Computed values

Pb2SnTiO6 (space group P4/mmm) by hybrid DFT (HSE06) → calculated bandgap energy 3.07 eV
Na2Zn2O3 (space group P2_1/c, no. 14), under biaxial strain of -3.6% in the (100) plane, other dimensions fixed by mBJ → calculated bandgap energy 3.27 eV
Cd3Zn3STe5 (space group Cm), -0.5% biaxial strain in the (001) plane by GLLB-SC → calculated bandgap energy 1.34 eV
ordered GeS0.25Se0.75 (space group Pmm2, no. 25), at 4.5 GPa by DFT (LDA) → calculated bandgap energy 0.00 eV; vs observed: GeS0.25Se0.75 (alloy, Pnma): band gap = 1.27 eV (nanostructure, diffuse reflectance)